Crystal; Symmetry; Case; Functional; Mean atomic volume [Å3/atom]; expt.
wurtzite InSb; P63mc; +2.4% biaxial strain in the (11-20) plane; PBE; 37; unstrained InSb (F-43m): volume = 33.85 Å³/atom (diffraction)
B2 ScCu; Pm-3m; -; PET-MAD-S 1.6 (machine-learned potential); 17; volume = 17.26 Å³/atom (diffraction)
sodium iron cadmium arsenide Na2FeCdAs2; #115; nonmagnetic calculation; PBEsol; 20; -
Si6GeC5; P31m; -1.5% uniaxial strain along [11-20]; r2SCAN; 12; -
Pb3CdTe4; P4/mmm; -; GFN1-xTB (tight binding); 30; -
silver indium selenide AgInSe2; #140; -; LDA; 21; AgInSe2 (I-42d): volume = 27.27 Å³/atom (diffraction)
CHfN2Zr2; #156; -; PET-OMat-S (machine-learned potential); 12; -
magnesium cadmium zinc oxide Mg3CdZn2O6; #156; biaxially strained by +1% in the (0001) plane; PBE; 13; -
vacancy-ordered double perovskite Cs2I6Pt; -; -; SevenNet-0 (machine-learned potential); 45; volume = 38.59 Å³/atom (diffraction)
BiVO4; I-4m2; at 5 GPa; TPSS; 14; BiVO4 (Pbcn) at ambient pressure: volume = 13.44 Å³/atom (diffraction)
GeO6Si2; #5; -; PBE; 14; -
C3GeSi3Sn; #8; uniaxial [100] strain of +3%; PET-MAD-S 1.6+D3(BJ) (machine-learned potential); 14; -
ordered Cd0.5Zn0.5S; #160; biaxially strained by -3% in the (0001) plane; optB88-vdW; 22; -
lead tin mercury sulfide Pb3Sn2HgS6; #99; under 0.5 GPa pressure; PBEsol; 24; -
rhombohedral GeSe; #160; -; PBEsol; 22; GeSe (Pnma): volume = 22.57 Å³/atom (diffraction)
HfZr2SiO8; Pm; -; MACE-MPA-0 (machine-learned potential); 12; -
Pt-Ag compound PtAg; #123; -; PET-OMAD-S (machine-learned potential); 16; -
indium gallium arsenide In2Ga5As7; #160; biaxially strained by +1% in the (0001) plane; PBE; 26; -
Ni-Co-Sn compound Ni2CoSn; #225; -; rSCAN; 13; -
lithium osmium oxide LiOsO3; #167; -; PBE; 10; -
NiAs-type BiPt; #194; -; PET-OMAD-S (machine-learned potential); 23; volume = 22.13 Å³/atom (diffraction)
ordered Nb0.5Ta0.5Ge; #123; -; PET-MAD-S 1.6 (machine-learned potential); 18; -
ScIn2GaN4; Cm; -1% biaxial strain in the (001) plane; SevenNet-0 (machine-learned potential); 14; -
gallium phosphide GaP; #194; -; optB88-vdW; 25; GaP (F-43m): volume = 20.24 Å³/atom (diffraction)